Calculated properties

Within revPBE, NaRhO2 [Fd-3m] is found to have a cell volume per atom of 11.4 Å³ per atom. Experimentally, NaRhO2 (R-3m) has a volume of 10.75 Å³/atom (diffraction). Within DFT-PBE, tetragonal WSi2 [I4/mmm] is found to have a DOS within ~0.2 eV of EF of 0.091 states/eV per atom. Within PBE+D3(BJ), rhombohedral ordered Hg0.5Mg0.5Se [R3m, no. 160] (remark: doubtful: it includes the strain energy of another functional's geometry) is found to have an energy difference ΔE with respect to the P3m1 phase of 3.22 meV per atom. Al2NP [P3m1] was studied in PBE+D3(BJ), where its cell volume per atom equals 14.8 Å³ per atom. Within vdW-DF-cx, rhombohedral ScZnAlO4 [R3m, no. 160] (-2% (0001) biaxial strain) (remark: doubtful) is found to have a hole eff. mass (directional harmonic avg.) of 1.971 m0. Within DFT-PBEsol, tetragonal Nb2MnFe [P4/mmm, no. 123] is found to have a cell volume per atom of 13.8 Å³ per atom. tetragonal LaPd2P2 [I4/mmm, no. 139] ((001) biaxial strain, ε∥ = +3.6%, ε⊥ = 0) was studied in DFT-r2SCAN, where its DOS within ~0.2 eV of EF equals 0.312 states/eV per atom, its E(ε) − E(0) equals 35.76 meV per atom and its average in-plane stress (tensile positive) equals 8.334 GPa. Li8HfO6 [R-3] (+2% uniaxial strain along [0001]) was studied in DFT-PBE, where its length of lattice vector a equals 5.468 angstrom, its c-axis lattice parameter equals 15.79 angstrom, its density ρ equals 4.021 g/cm^3, its avg. NN distance rNN equals 1.944 angstrom, its shortest Li–X distance (X in the first shell) equals 1.897 angstrom and its first-shell Li bond distance (max.) equals 2.143 angstrom.